Simulation summary

Crystal  Space group  Functional  Remark  Result  lab value
VHfBr6  P-31m  PBEsol+DMFT at 600 K, paramagnetic  -  max. local √⟨m_z²⟩ (DMFT) 3.06 μB; maximum single-axis long-lived local moment of the paramagnetic phase from DMFT 2.9 μB  -
TiFeO3  Cc  PBEsol+DMFT at 600 K, paramagnetic  -  max. local √⟨m_z²⟩ (DMFT) 3.86 μB; maximum single-axis long-lived local moment of the paramagnetic phase from DMFT 3.8 μB  -
Mn2K2O3  P21/c  PBEsol+DMFT at 600 K, paramagnetic  -  max. local √⟨m_z²⟩ (DMFT) 4.81 μB; maximum single-axis long-lived local moment of the paramagnetic phase from DMFT 4.8 μB; PM-phase electronic gap within DMFT 2.5 eV  -
cubic NiO  -  PBEsol+DMFT at 600 K, paramagnetic  -  max. local √⟨m_z²⟩ (DMFT) 1.91 μB; maximum single-axis long-lived local moment of the paramagnetic phase from DMFT 1.9 μB; PM-phase electronic gap within DMFT 4.3 eV  band gap = 4.3 eV (rocksalt (cubic))
MnNa2GeO4  Pc  PBEsol+DMFT at 600 K, paramagnetic  -  max. local √⟨m_z²⟩ (DMFT) 4.85 μB; maximum single-axis long-lived local moment of the paramagnetic phase from DMFT 4.8 μB; PM-phase electronic gap within DMFT 3.6 eV  -
Nb2NiO6  P42/mnm  PBEsol+DMFT at 600 K, paramagnetic  -  max. local √⟨m_z²⟩ (DMFT) 1.89 μB; maximum single-axis long-lived local moment of the paramagnetic phase from DMFT 1.8 μB; PM-phase electronic gap within DMFT 2.8 eV  Nb2NiO6 (columbite-type orthorhombic, Pbcn): band gap = 2.2 eV
MnMgPr2O6  R-3  PBEsol+DMFT at 600 K, paramagnetic  4f moments left out; 4f levels left out  max. local √⟨m_z²⟩ (DMFT) 3.14 μB; maximum single-axis long-lived local moment of the paramagnetic phase from DMFT 2.9 μB; PM-phase electronic gap within DMFT 2.9 eV  -
CrSr2SbO6  C2/m  PBEsol+DMFT at 600 K, paramagnetic  -  max. local √⟨m_z²⟩ (DMFT) 3.06 μB; maximum single-axis long-lived local moment of the paramagnetic phase from DMFT 2.9 μB; PM-phase electronic gap within DMFT 2.1 eV  -
Re2NiO8  C2/m  PBEsol+DMFT at 600 K, paramagnetic  -  max. local √⟨m_z²⟩ (DMFT) 1.89 μB; maximum single-axis long-lived local moment of the paramagnetic phase from DMFT 1.8 μB; PM-phase electronic gap within DMFT 3.4 eV  -
Mn2Bi3Sb3O14  R-3m  PBEsol+DMFT at 600 K, paramagnetic  -  max. local √⟨m_z²⟩ (DMFT) 4.87 μB; maximum single-axis long-lived local moment of the paramagnetic phase from DMFT 4.9 μB; PM-phase electronic gap within DMFT 2.6 eV  -
SnCrCs2Cl6  C2/c  PBEsol+DMFT at 600 K, paramagnetic  -  max. local √⟨m_z²⟩ (DMFT) 3.99 μB; maximum single-axis long-lived local moment of the paramagnetic phase from DMFT 3.9 μB  -
ZrFe3Sr4O12  R-3  PBEsol+DMFT at 600 K, paramagnetic  -  max. local √⟨m_z²⟩ (DMFT) 4.11 μB; maximum single-axis long-lived local moment of the paramagnetic phase from DMFT 4.0 μB; PM-phase electronic gap within DMFT 0.0 eV  -
TiMnLiBr6  P312  PBEsol+DMFT at 600 K, paramagnetic  -  max. local √⟨m_z²⟩ (DMFT) 4.88 μB; maximum single-axis long-lived local moment of the paramagnetic phase from DMFT 4.9 μB; PM-phase electronic gap within DMFT 0.6 eV  -